Relaxed structures from a DFT study of interstitial Ar in Ga2O3 (R-3c)

They can include metastable forms and reference structures, such as a clean host or a free molecule. Learned potentials proposed many of the starting structures, and made any amorphous part.

A periodic cell (ArGa76O114, charge +4), relaxed in r2SCAN with forces of up to 0.11 eV/Å left:
191
Lattice="7.4783 10.0743 4.4812 12.4638 -1.4392 -4.4812 -4.9855 11.5135 -4.4812" pbc="T T T"
O 8.246 8.497 -7.834
O 5.737 10.221 -7.835
O 8.449 11.509 -7.832
Ga 7.466 10.081 -7.012
Ga 7.524 7.241 -6.443
Ga 4.976 11.544 -6.436
Ga 9.949 11.503 -6.418
O 9.32 4.458 -5.682
O 6.568 5.767 -5.581
O 9.286 7.042 -5.608
O 4.275 7.077 -5.609
O 11.706 8.733 -5.604
O 1.76 8.758 -5.602
O 6.733 8.764 -5.588
O 4.009 10.104 -5.591
O 8.971 10.068 -5.587
O 1.722 11.35 -5.59
O 6.707 11.4 -5.602
O 11.673 11.361 -5.591
O 4.18 13.143 -5.65
O 9.215 13.088 -5.599
O 6.492 14.419 -5.603
O 11.513 14.384 -5.616
O 9.23 15.7 -5.607
Ga 7.515 4.198 -5.472
Ga 12.583 4.239 -4.8
Ga 0.024 8.625 -4.796
Ga 4.994 8.677 -4.78
Ga 9.971 8.651 -4.779
Ga 12.435 12.921 -4.787
Ga 7.482 12.959 -4.781
Ga 9.97 17.273 -4.763
Ga 2.485 12.862 -4.741
Ga 10.354 5.81 -4.414
Ga 12.45 1.42 -4.179
Ga 4.998 5.825 -4.246
Ga 12.441 10.047 -4.181
Ga -2.483 10.076 -4.191
Ga 2.492 10.06 -4.185
Ga 7.469 10.098 -4.192
Ga 5.031 14.408 -4.163
Ga 9.958 14.394 -4.191
Ga 12.462 18.72 -4.167
O 8.216 3.061 -3.693
O 6.035 4.028 -3.542
O 3.23 14.396 -3.454
O 8.449 -0.007 -3.36
O 10.694 1.349 -3.362
O 13.218 2.998 -3.358
O 10.933 4.327 -3.39
O 3.324 5.608 -3.362
O 13.209 5.616 -3.377
O 0.804 7.319 -3.394
O 10.749 7.32 -3.375
O -1.489 8.632 -3.392
O 3.482 8.63 -3.366
O 0.761 9.941 -3.365
O 10.701 9.923 -3.354
O -1.752 11.634 -3.35
O 13.185 11.629 -3.397
O 3.252 11.665 -3.356
O 8.222 11.655 -3.36
O 5.959 12.962 -3.374
O 10.938 12.953 -3.361
O 8.227 14.263 -3.374
O 10.724 15.948 -3.357
O 5.741 15.99 -3.351
O 8.465 17.266 -3.36
Ar 8.284 5.686 -3.324
O 5.765 7.31 -3.331
O 13.438 8.627 -3.348
O 8.428 8.652 -3.324
O 5.736 9.944 -3.338
O 0.982 12.911 -3.269
O -1.758 14.256 -3.343
O 13.236 14.267 -3.32
O 15.713 15.943 -3.336
O 13.464 17.274 -3.346
O 10.734 18.569 -3.343
O 7.204 3.582 -2.79
Ga -2.448 7.183 -2.676
Ga 14.932 11.477 -2.617
Ga 12.45 15.848 -2.581
Ga 10.005 2.913 -2.492
Ga 14.956 2.875 -2.52
Ga 2.512 7.162 -2.545
Ga 12.476 7.202 -2.511
Ga -0.031 11.482 -2.509
Ga 4.994 11.544 -2.525
Ga 9.942 11.501 -2.536
Ga 7.499 15.829 -2.538
Ga 9.973 20.132 -2.529
Ga 4.925 2.769 -2.436
Ga 7.323 7.526 -2.293
Ga 2.492 15.821 -2.333
Ga 2.522 4.281 -1.951
Ga 12.489 4.328 -1.954
Ga 0.069 8.651 -1.993
Ga 12.384 12.915 -1.986
Ga 17.52 12.895 -1.989
Ga 4.976 -0.05 -1.941
Ga 14.951 8.611 -1.935
Ga 4.87 8.713 -1.925
Ga 9.961 8.656 -1.93
Ga 2.451 12.899 -1.902
Ga 7.499 12.963 -1.946
Ga -0.021 17.306 -1.922
Ga 5.039 17.263 -1.933
Ga 9.982 17.265 -1.942
O -0.819 7.121 -1.247
O 14.14 12.703 -1.235
O 4.21 1.509 -1.09
O 1.523 2.867 -1.111
O -0.725 4.171 -1.127
O 4.257 4.166 -1.129
O 9.218 4.236 -1.123
O 1.811 5.863 -1.129
O 6.66 5.933 -1.074
O 11.712 5.885 -1.133
O 16.684 5.898 -1.092
O 3.991 7.226 -1.115
O 8.925 7.241 -1.093
O 13.966 7.185 -1.112
O 1.76 8.498 -1.121
O 11.68 8.479 -1.111
O 16.68 8.51 -1.103
O 9.182 10.208 -1.108
O 14.157 10.163 -1.138
O 4.189 10.269 -1.111
O 1.488 11.484 -1.09
O 6.48 11.55 -1.113
O 11.464 11.484 -1.123
O 16.458 11.515 -1.13
O 9.233 12.826 -1.121
O 4.205 12.87 -1.137
O 1.742 14.5 -1.081
O 6.743 14.526 -1.139
O 11.776 14.523 -1.085
O 9.029 15.815 -1.121
O 4.02 15.854 -1.095
O 1.717 17.141 -1.083
O 6.756 17.133 -1.127
O 4.205 18.798 -1.144
O 6.482 20.115 -1.129
O 6.583 8.604 -0.986
O 6.399 2.795 -0.897
Ga 7.44 4.315 -0.525
Ga 2.467 1.417 -0.284
Ga 4.9 5.783 -0.293
Ga 10.011 5.816 -0.297
Ga 12.424 10.041 -0.287
Ga 2.469 10.07 -0.27
Ga 17.448 10.074 -0.3
Ga 5.018 14.395 -0.316
Ga 10.006 14.384 -0.29
Ga 2.487 18.727 -0.289
Ga 7.463 10.148 -0.24
Ga 14.902 11.371 0.204
Ga 2.487 7.217 0.304
Ga 12.472 7.185 0.311
Ga 4.979 11.52 0.304
Ga 9.972 11.508 0.291
Ga 2.482 15.83 0.32
Ga 7.528 15.819 0.278
Ga 4.948 2.814 0.403
Ga 7.431 7.239 0.428
O 8.354 5.664 1.019
O 5.837 4.428 1.07
O 3.483 5.748 1.121
O 10.693 7.055 1.114
O 13.214 8.749 1.126
O 3.243 8.769 1.134
O 10.946 10.063 1.121
O 3.249 11.377 1.121
O 8.244 11.384 1.137
O 13.237 11.361 1.148
O 5.758 13.084 1.11
O 10.742 13.061 1.125
O 8.497 14.389 1.124
O 5.775 15.675 1.072
O 5.702 7.07 1.177
O 8.219 8.78 1.153
O 5.956 10.108 1.163
O 3.463 14.412 1.156
Ga 7.513 12.95 1.949
Ga 9.958 8.639 1.956
Ga 4.969 8.665 1.977
Ga 7.466 10.081 2.574
O 6.488 8.64 3.381
O 9.205 9.921 3.377
O 6.722 11.654 3.379

A periodic cell (ArGa76O114, charge +1, atomic moments summing to 0.9 μB), relaxed in r2SCAN:
191
Lattice="7.4783 10.0743 4.4812 12.4638 -1.4392 -4.4812 -4.9855 11.5135 -4.4812" pbc="T T T"
O 8.472 11.527 -7.905
O 8.238 8.522 -7.847
O 5.733 10.21 -7.844
Ga 7.481 10.087 -7.022
Ga 10.308 14.36 -6.634
Ga 7.472 7.218 -6.423
Ga 4.952 11.516 -6.421
Ga 10.016 11.494 -6.42
O 11.426 5.875 -5.653
O 9.222 4.456 -5.6
O 6.507 5.77 -5.592
O 4.242 7.082 -5.61
O 9.194 7.085 -5.598
O 1.732 8.775 -5.618
O 6.721 8.791 -5.607
O 11.7 8.789 -5.618
O 3.995 10.077 -5.604
O 8.991 10.092 -5.618
O 1.725 11.388 -5.604
O 6.733 11.423 -5.641
O 11.744 11.381 -5.563
O 4.203 13.086 -5.594
O 9.239 15.667 -5.603
O 9.349 13.059 -5.472
O 6.422 14.426 -5.496
O 11.677 14.48 -5.417
Ga 12.349 4.472 -4.942
Ga 7.476 4.318 -4.777
Ga -0.012 8.649 -4.809
Ga 4.987 8.647 -4.779
Ga 9.968 8.646 -4.787
Ga 2.481 12.952 -4.776
Ga 7.505 12.967 -4.794
Ga 9.984 17.264 -4.775
Ga 12.54 12.92 -4.712
Ga 12.244 1.293 -4.184
Ga 4.994 5.767 -4.199
Ga 9.917 5.782 -4.18
Ga -2.493 10.09 -4.202
Ga 2.493 10.091 -4.197
Ga 7.477 10.084 -4.191
Ga 12.471 10.061 -4.186
Ga 12.468 18.707 -4.175
Ga 4.958 14.377 -4.148
Ga 9.984 14.372 -3.992
O 8.402 -0.024 -3.373
O 10.545 1.277 -3.375
O 8.204 3.02 -3.36
O 5.952 4.327 -3.357
O 10.94 4.341 -3.392
O 13.227 5.509 -3.422
O 8.205 5.638 -3.36
O 3.244 5.651 -3.427
O 5.73 7.336 -3.36
O 10.735 7.32 -3.373
O 0.734 7.374 -3.423
O 3.47 8.65 -3.367
O 8.462 8.641 -3.374
O 13.439 8.606 -3.371
O -1.522 8.661 -3.389
O 5.743 9.949 -3.373
O 10.732 9.934 -3.37
O 0.754 9.975 -3.379
O 3.254 11.645 -3.359
O 8.235 11.648 -3.372
O -1.736 11.662 -3.374
O 5.967 12.942 -3.354
O 1.004 12.952 -3.357
O 5.728 15.966 -3.364
O 15.717 15.979 -3.359
O 8.458 17.263 -3.389
O 13.458 17.273 -3.356
O 10.719 18.579 -3.367
O 13.241 11.622 -3.342
O 10.994 12.935 -3.303
O 13.279 14.248 -3.308
O 3.241 14.263 -3.348
O 8.218 14.27 -3.347
O 10.737 15.971 -3.333
O -1.61 14.251 -3.202
O 12.648 2.523 -2.717
Ga -2.503 7.226 -2.56
Ga 2.472 7.226 -2.595
Ga 12.464 7.161 -2.557
Ga 4.981 2.887 -2.53
Ga 9.927 2.906 -2.528
Ga 7.468 7.216 -2.542
Ga 0.007 11.538 -2.536
Ga 4.988 11.506 -2.538
Ga 9.969 11.489 -2.538
Ga 14.975 11.513 -2.53
Ga 2.507 15.832 -2.524
Ga 7.459 15.85 -2.54
Ga 12.496 15.827 -2.533
Ga 9.944 20.14 -2.542
Ga 2.504 4.321 -2.126
Ga 4.98 0.014 -1.953
Ga 9.98 8.628 -1.955
Ga 14.932 8.63 -1.957
Ga 0.011 8.701 -1.999
Ga 7.458 12.95 -1.95
Ga 4.975 17.276 -1.954
Ga 7.452 4.331 -1.943
Ga 12.442 4.316 -1.91
Ga 4.978 8.626 -1.946
Ga 2.508 12.95 -1.94
Ga 12.479 12.938 -1.909
Ga 17.458 12.954 -1.939
Ga 9.983 17.287 -1.947
Ga 0.11 17.361 -1.93
O 1.555 2.755 -1.354
O 1.647 5.981 -1.345
O 13.97 7.157 -1.159
O 9.21 12.818 -1.15
O 8.988 15.845 -1.151
O 4.224 1.585 -1.106
O 6.479 2.887 -1.115
O -0.715 4.191 -1.052
O 4.182 4.209 -1.123
O 9.19 4.195 -1.128
O 6.711 5.898 -1.119
O 11.703 5.879 -1.143
O 16.715 5.912 -1.088
O 3.99 7.182 -1.108
O 8.991 7.193 -1.136
O 1.729 8.531 -1.13
O 6.719 8.51 -1.134
O 11.713 8.489 -1.131
O 16.662 8.487 -1.13
O 4.236 10.198 -1.125
O 9.219 10.195 -1.14
O 14.193 10.196 -1.124
O 1.521 11.516 -1.12
O 6.493 11.513 -1.123
O 11.486 11.494 -1.121
O 16.455 11.52 -1.13
O 4.24 12.821 -1.111
O 14.205 12.815 -1.101
O 1.771 14.521 -1.106
O 6.714 14.53 -1.127
O 11.72 14.531 -1.143
O 4.023 15.834 -1.11
O 6.714 17.148 -1.143
O 1.797 17.158 -1.11
O 4.237 18.846 -1.132
O 6.495 20.164 -1.139
Ga 9.973 14.396 -0.375
Ga 2.472 1.416 -0.345
Ga 4.993 5.752 -0.273
Ga 9.959 5.752 -0.296
Ga 17.352 10.039 -0.309
Ga 2.5 10.086 -0.306
Ga 7.479 10.071 -0.316
Ga 12.459 10.059 -0.299
Ga 4.992 14.393 -0.288
Ga 2.515 18.736 -0.289
Ga 5.009 2.874 0.305
Ga 2.534 7.227 0.275
Ga 7.493 7.199 0.281
Ga 12.462 7.194 0.281
Ga 4.986 11.519 0.291
Ga 9.975 11.509 0.275
Ga 14.931 11.516 0.305
Ga 2.521 15.839 0.307
Ga 7.477 15.85 0.266
Ar 1.764 4.413 0.368
O 10.764 13.095 1.04
O 8.446 14.384 1.044
O 5.763 4.455 1.124
O 8.461 5.756 1.115
O 5.783 7.105 1.126
O 10.727 7.063 1.101
O 3.251 8.774 1.116
O 8.239 8.764 1.103
O 13.204 8.758 1.108
O 5.962 10.081 1.117
O 10.947 10.08 1.118
O 3.25 11.382 1.118
O 8.221 11.354 1.065
O 13.203 11.386 1.128
O 5.756 13.091 1.138
O 3.496 14.397 1.129
O 5.765 15.712 1.149
O 3.578 5.831 1.233
Ga 9.971 8.632 1.926
Ga 4.988 8.657 1.946
Ga 7.506 12.929 1.894
Ga 7.472 10.068 2.509
O 9.201 9.925 3.339
O 6.659 11.63 3.345
O 6.499 8.648 3.364

A periodic cell (ArGa76O114, charge +3, atomic moments summing to 0.9 μB), relaxed in r2SCAN:
191
Lattice="7.4783 10.0743 4.4812 12.4638 -1.4392 -4.4812 -4.9855 11.5135 -4.4812" pbc="T T T"
O 8.353 8.963 -7.87
O 5.731 10.215 -7.815
O 8.453 11.568 -7.822
O 7.8 7.733 -7.637
Ga 7.391 10.301 -6.884
Ga 4.918 11.547 -6.416
Ga 9.939 11.515 -6.433
O 6.543 5.75 -5.6
O 4.272 7.069 -5.629
Ga 7.511 7.301 -5.631
O 1.747 8.748 -5.587
O 11.723 8.772 -5.588
O 3.982 10.088 -5.593
O 11.656 11.334 -5.609
O 1.729 11.373 -5.608
O 4.212 13.112 -5.603
O 9.196 13.086 -5.59
O 6.486 14.415 -5.576
O 11.45 14.385 -5.614
O 9.214 15.703 -5.581
O 9.325 4.455 -5.532
O 11.652 5.835 -5.457
O 9.33 7.068 -5.539
O 6.654 8.886 -5.547
O 8.959 10.11 -5.537
O 6.653 11.45 -5.536
Ga 0.027 8.596 -4.768
Ga 12.311 12.897 -4.795
Ga 2.474 12.95 -4.806
Ga 9.971 17.275 -4.777
Ga 7.53 4.274 -4.727
Ga 12.544 4.302 -4.71
Ga 4.909 8.66 -4.733
Ga 10.028 8.709 -4.72
Ga 7.469 12.997 -4.741
Ga -2.386 10.082 -4.297
Ga 12.465 1.465 -4.198
Ga 4.982 5.747 -4.174
Ga 2.479 10.08 -4.189
Ga 12.5 10.062 -4.176
Ga 4.982 14.396 -4.177
Ga 9.94 14.412 -4.182
Ga 12.406 18.774 -4.202
Ga 7.462 10.123 -4.087
Ga 10.018 5.766 -4.03
O 13.293 17.165 -3.644
O 8.456 0.005 -3.35
O 10.73 1.319 -3.354
O 8.252 3.017 -3.353
O 5.992 4.324 -3.368
O 3.26 5.633 -3.374
O 8.236 5.667 -3.376
O 5.792 7.323 -3.413
O 3.473 8.634 -3.352
O 8.427 8.599 -3.414
O 0.747 9.945 -3.359
O -1.746 11.639 -3.383
O 3.257 11.635 -3.373
O 13.224 11.642 -3.369
O 0.967 12.911 -3.418
O 10.929 12.957 -3.367
O 3.233 14.249 -3.388
O 13.219 14.226 -3.403
O -1.736 14.251 -3.365
O 10.721 15.962 -3.36
O 10.712 18.587 -3.359
O 13.225 3.011 -3.344
O 10.989 4.324 -3.309
O 13.264 5.627 -3.311
O 0.751 7.325 -3.332
O 10.751 7.353 -3.294
O -1.528 8.641 -3.337
O 13.462 8.632 -3.344
O 10.743 9.947 -3.337
O 5.728 9.956 -3.312
O 8.233 11.67 -3.326
O 5.96 12.976 -3.336
O 8.221 14.279 -3.341
O 5.714 15.97 -3.332
O 8.452 17.275 -3.34
Ar 15.693 15.547 -3.176
Ga 2.466 15.823 -2.689
Ga 4.993 2.883 -2.552
Ga 12.456 15.815 -2.554
Ga 9.988 2.885 -2.515
Ga 14.945 2.86 -2.534
Ga 2.511 7.179 -2.52
Ga 7.479 7.205 -2.459
Ga 12.502 7.198 -2.5
Ga -0.024 11.529 -2.542
Ga 4.99 11.537 -2.513
Ga 9.975 11.52 -2.52
Ga 14.959 11.475 -2.508
Ga 7.463 15.846 -2.526
Ga 9.957 20.146 -2.531
Ga -2.082 7.172 -2.307
Ga 4.992 0.005 -1.957
Ga 2.504 4.315 -1.952
Ga 2.49 12.87 -2.013
Ga 12.487 12.943 -1.956
Ga -0.066 17.251 -1.988
Ga 7.473 4.312 -1.928
Ga 12.472 4.334 -1.899
Ga 10.011 8.635 -1.9
Ga 14.964 8.631 -1.931
Ga 0.128 8.717 -1.909
Ga 4.988 8.661 -1.92
Ga 17.488 12.929 -1.918
Ga 7.488 12.968 -1.924
Ga 4.96 17.248 -1.925
Ga 9.978 17.262 -1.949
O 1.551 14.374 -1.292
O 16.675 5.897 -1.165
O 1.703 17.003 -1.186
O 6.51 20.104 -1.151
O 4.227 1.564 -1.141
O 1.524 2.88 -1.127
O 6.494 2.876 -1.138
O -0.721 4.212 -1.103
O 4.236 4.179 -1.15
O 9.206 4.215 -1.114
O 1.777 5.89 -1.111
O 6.735 5.891 -1.114
O 11.712 5.901 -1.084
O 4.045 7.194 -1.128
O 8.996 7.209 -1.106
O 13.985 7.207 -1.098
O 1.812 8.513 -1.103
O 6.729 8.514 -1.112
O 11.727 8.512 -1.085
O 16.702 8.528 -1.108
O 4.245 10.218 -1.101
O 9.214 10.197 -1.13
O 14.216 10.21 -1.112
O 1.508 11.487 -1.123
O 6.504 11.537 -1.102
O 11.493 11.522 -1.131
O 16.481 11.525 -1.11
O 4.211 12.816 -1.129
O 9.23 12.831 -1.116
O 14.231 12.839 -1.131
O 6.727 14.53 -1.097
O 11.748 14.532 -1.141
O 3.947 15.756 -1.126
O 8.997 15.834 -1.111
O 6.693 17.128 -1.093
O 4.148 18.779 -1.016
Ga 2.305 18.664 -0.625
Ga 2.5 1.452 -0.304
Ga 4.984 5.738 -0.323
Ga 9.977 5.764 -0.278
Ga 2.527 10.088 -0.267
Ga 7.483 10.097 -0.297
Ga 12.478 10.089 -0.295
Ga 17.467 10.097 -0.285
Ga 5.004 14.356 -0.302
Ga 9.995 14.396 -0.303
Ga 2.321 15.375 0.014
Ga 4.971 2.853 0.268
Ga 2.52 7.203 0.314
Ga 7.474 7.215 0.302
Ga 12.465 7.201 0.322
Ga 4.993 11.52 0.309
Ga 9.985 11.536 0.289
Ga 14.966 11.511 0.308
Ga 7.511 15.812 0.29
O 5.716 4.439 1.059
O 3.475 5.74 1.107
O 8.452 5.778 1.136
O 5.763 7.066 1.149
O 3.266 8.771 1.128
O 8.24 8.763 1.131
O 13.216 8.773 1.132
O 5.985 10.089 1.117
O 10.969 10.095 1.1
O 3.265 11.37 1.138
O 8.248 11.393 1.112
O 13.232 11.392 1.111
O 5.753 13.099 1.132
O 10.748 13.096 1.097
O 3.457 14.304 1.072
O 8.483 14.391 1.124
O 10.708 7.066 1.154
O 5.777 15.704 1.17
Ga 4.99 8.655 1.92
Ga 9.988 8.67 1.875
Ga 7.504 12.966 1.945
Ga 7.508 10.123 2.517
O 6.489 8.709 3.339
O 9.259 9.946 3.306
O 6.736 11.662 3.365

A periodic cell (ArGa32O48), relaxed in r2SCAN with forces of up to 0.14 eV/Å left:
81
Lattice="-4.9855 -8.6352 0 -9.971 0 0 -4.9855 -2.8784 -8.9624" pbc="T T T"
Ga -12.442 -4.312 -8.707
Ga -7.487 -4.286 -8.7
Ga -14.988 -8.604 -8.588
Ga -9.957 -8.607 -8.537
O -14.083 -6.986 -8.025
O -14.212 -4.389 -7.968
O -16.757 -8.825 -7.926
O -11.448 -5.719 -7.852
O -6.506 -5.749 -7.92
O -6.793 -2.687 -7.916
O -8.98 -10.056 -7.783
O -14.017 -10.048 -7.814
O -11.721 -8.725 -7.836
O -9.177 -7.035 -7.763
O -9.189 -4.43 -7.809
O -11.721 -2.775 -7.84
Ga -5.041 -2.833 -7.118
Ga -7.415 -7.232 -7.01
Ga -12.428 -7.148 -7.02
Ga -10.003 -2.864 -7.026
Ga -14.881 -5.754 -6.736
Ga -12.483 -10.018 -6.481
Ga -17.477 -10.077 -6.415
Ga -9.916 -5.752 -6.391
O -15.714 -7.493 -6.12
O -5.836 -3.99 -5.857
O -13.197 -5.851 -5.701
O -15.766 -10.26 -5.596
O -10.749 -10.146 -5.638
O -13.206 -8.468 -5.588
O -8.224 -8.469 -5.561
O -10.942 -7.166 -5.597
O -10.703 -4.208 -5.584
O -13.452 -2.899 -5.596
O -8.516 -2.784 -5.63
O -8.123 -5.882 -5.494
Ga -14.978 -8.688 -4.855
Ga -7.536 -4.157 -4.905
Ga -10.005 -8.634 -4.796
Ga -12.461 -4.333 -4.785
Ar -5.53 -5.822 -4.513
Ga -4.96 -2.862 -4.25
Ga -12.472 -7.221 -4.164
Ga -10.012 -2.896 -4.175
Ga -7.652 -7.205 -3.992
O -11.509 -8.695 -3.384
O -6.481 -8.603 -3.431
O -11.758 -5.621 -3.376
O -9.004 -4.333 -3.375
O -6.705 -3.126 -3.433
O -11.734 -2.995 -3.367
O -9.227 -1.329 -3.392
O -4.236 -1.295 -3.393
O -9.369 -7.322 -3.346
O -4.022 -4.274 -3.271
O -14.121 -7.366 -3.216
O -6.944 -5.962 -2.733
Ga -7.481 -1.499 -2.588
Ga -2.508 -1.413 -2.571
Ga -10.047 -5.734 -2.483
Ga -4.984 -5.797 -2.246
Ga -14.913 -8.643 -1.954
Ga -10.021 -8.637 -1.952
Ga -7.53 -4.379 -1.898
Ga -12.52 -4.273 -1.95
O -8.249 -8.726 -1.182
O -10.791 -4.423 -1.155
O -8.225 -2.745 -1.21
O -5.963 -1.47 -1.157
O -10.971 -1.419 -1.189
O -13.192 -8.793 -1.117
O -10.782 -7.089 -1.147
O -3.27 -2.699 -1.108
O -13.442 -5.708 -1.035
O -8.618 -5.741 -1.009
O -5.763 -4.435 -1.019
O -5.642 -7.153 -0.937
Ga -7.49 -7.151 -0.367
Ga -9.976 -2.863 -0.446
Ga -12.469 -7.212 -0.307
Ga -4.982 -2.857 -0.266

A periodic cell (ArGa32O48, charge +4), relaxed in HSE06 with forces of up to 0.12 eV/Å left:
81
Lattice="-4.9855 -8.6352 0 -9.971 0 0 -4.9855 -2.8784 -8.9624" pbc="T T T"
Ga -14.943 -8.588 -8.655
Ga -12.486 -4.285 -8.746
Ga -9.986 -8.646 -8.556
Ga -7.492 -4.255 -8.554
O -13.978 -10.008 -7.856
O -16.722 -8.614 -7.909
O -14.21 -7.018 -7.896
O -9.111 -7.043 -7.875
O -6.582 -5.815 -7.917
O -11.484 -5.695 -7.869
O -14.199 -4.429 -7.858
O -9.233 -4.415 -7.857
O -11.733 -2.708 -7.856
O -8.981 -10.079 -7.754
O -11.713 -8.735 -7.847
O -6.715 -2.699 -7.849
Ga -9.97 -2.82 -7.162
Ga -12.463 -7.169 -7.119
Ga -5.003 -2.874 -7.056
Ga -7.47 -7.196 -6.788
Ga -14.98 -5.793 -6.497
Ga -9.895 -5.735 -6.478
Ga -17.453 -10.038 -6.418
Ga -12.411 -10.03 -6.44
O -10.929 -7.144 -5.656
O -13.244 -5.975 -5.744
O -10.639 -4.127 -5.689
O -8.288 -2.92 -5.713
O -15.674 -10.184 -5.646
O -10.678 -10.163 -5.608
O -13.238 -8.513 -5.632
O -15.923 -7.163 -5.564
O -8.213 -5.864 -5.564
O -5.646 -4.195 -5.622
O -13.387 -2.869 -5.565
O -8.21 -8.501 -5.536
Ga -12.422 -4.409 -5.447
Ga -14.975 -8.613 -4.778
Ga -9.976 -8.562 -4.788
Ga -7.339 -4.347 -4.781
Ga -9.594 -2.813 -4.433
Ga -12.533 -7.289 -4.295
Ga -4.962 -2.755 -4.247
Ga -7.506 -7.152 -4.073
O -11.775 -5.524 -3.68
O -13.89 -4.604 -3.527
O -11.493 -8.594 -3.397
O -8.99 -4.265 -3.391
O -6.654 -2.991 -3.396
O -9.193 -1.293 -3.412
O -6.529 -8.594 -3.311
O -14.196 -7.321 -3.34
O -9.272 -7.246 -3.343
O -6.719 -5.594 -3.338
Ar -11.644 -2.903 -3.329
O -4.224 -1.27 -3.336
O -12.738 -4.991 -2.809
Ga -7.465 -1.419 -2.585
Ga -9.946 -5.649 -2.494
Ga -5.044 -5.817 -2.435
Ga -2.668 -1.091 -2.297
Ga -10.103 -8.495 -1.951
Ga -7.453 -4.274 -1.952
Ga -14.968 -8.618 -1.936
O -10.832 -6.936 -1.164
O -8.226 -2.706 -1.176
O -6.008 -1.353 -1.154
O -13.25 -8.756 -1.136
O -5.777 -7.066 -1.102
O -8.479 -5.683 -1.132
O -10.743 -4.368 -1.121
O -5.733 -4.403 -1.131
O -3.303 -2.671 -1.075
O -11.013 -1.378 -1.096
O -8.393 -8.625 -1.026
O -13.561 -5.785 -0.891
Ga -12.511 -4.282 -0.535
Ga -5.071 -2.789 -0.35
Ga -12.516 -7.24 -0.275
Ga -7.502 -7.11 -0.297
Ga -9.923 -2.801 -0.344

A periodic cell (ArGa32O48, charge +3, net moment 1 μB), relaxed in HSE06 with forces of up to 0.14 eV/Å left:
81
Lattice="-4.9855 -8.6352 0 -9.971 0 0 -4.9855 -2.8784 -8.9624" pbc="T T T"
Ga -12.651 -4.779 -8.957
Ga -14.843 -8.679 -8.776
Ga -10.012 -8.601 -8.686
Ga -7.496 -4.318 -8.658
O -9.136 -10.186 -8.135
O -11.717 -8.787 -7.871
O -16.599 -8.357 -7.882
O -14.213 -7.098 -7.886
O -11.51 -5.855 -7.91
O -14.202 -4.507 -7.898
O -6.725 -2.756 -7.854
O -13.98 -10.091 -7.837
O -9.225 -7.067 -7.826
O -6.51 -5.725 -7.844
O -9.202 -4.454 -7.795
O -17.151 -9.536 -7.653
Ar -11.726 -3.164 -7.684
Ga -4.966 -2.919 -7.068
Ga -12.486 -7.235 -7.037
Ga -7.543 -6.996 -6.896
Ga -9.567 -2.901 -6.807
Ga -12.318 -10.02 -6.435
Ga -14.93 -5.774 -6.44
Ga -10.01 -5.767 -6.412
O -15.611 -10.223 -5.579
O -10.625 -10.193 -5.63
Ga -17.419 -9.996 -5.619
O -13.183 -8.512 -5.622
O -15.927 -7.172 -5.567
O -10.958 -7.199 -5.608
O -13.197 -5.896 -5.638
O -8.264 -5.846 -5.561
O -5.688 -4.186 -5.637
O -13.4 -2.899 -5.602
O -8.277 -8.401 -5.539
O -10.66 -4.19 -5.544
O -8.28 -2.81 -5.511
Ga -14.894 -8.593 -4.787
Ga -12.441 -4.379 -4.758
Ga -7.404 -4.328 -4.777
Ga -10.016 -8.608 -4.734
Ga -12.464 -7.198 -4.228
Ga -4.973 -2.906 -4.186
Ga -7.497 -7.194 -4.099
Ga -9.965 -2.918 -4.06
O -6.552 -8.721 -3.443
O -11.487 -8.638 -3.367
O -14.176 -7.358 -3.367
O -11.723 -5.66 -3.371
O -6.714 -5.636 -3.379
O -8.969 -4.366 -3.395
O -4.001 -4.346 -3.386
O -11.736 -2.996 -3.388
O -6.689 -3.045 -3.371
O -9.224 -1.322 -3.384
O -4.217 -1.331 -3.392
O -9.246 -7.345 -3.309
Ga -7.469 -1.475 -2.691
Ga -9.989 -5.757 -2.605
Ga -4.989 -5.791 -2.577
Ga -2.543 -1.463 -2.468
Ga -15.008 -8.714 -1.985
Ga -7.48 -4.419 -1.984
Ga -12.496 -4.321 -1.977
Ga -10.013 -8.665 -1.91
O -8.41 -2.928 -1.282
O -13.249 -8.931 -1.193
O -5.785 -7.13 -1.239
O -8.468 -5.851 -1.16
O -13.488 -5.733 -1.168
O -10.756 -4.512 -1.204
O -8.282 -8.81 -1.104
O -5.761 -4.497 -1.131
O -3.268 -2.784 -1.111
O -11.001 -1.479 -1.14
O -6.017 -1.532 -1.149
O -10.831 -7.154 -1.021
Ga -12.669 -7.275 -0.651
Ga -7.445 -7.26 -0.324
Ga -10.123 -2.969 -0.32
Ga -4.986 -2.93 -0.318
